bromine in I4/m, No. 87 | CHGNet 0.3.0+D3(BJ) (machine-learned potential) (remark: doubtful: it relaxed to a cell whose proportions differ from the given one's by over 8%; without LO-TO splitting) | ω_max(Γ) 279 cm-1; vs lab value: Br (Cmce): highest zone-centre phonon 302 cm⁻¹ (Raman spectroscopy)
InBr2I in P63/mmc, No. 194 | AM05 | effective mass of electrons 0.73 m₀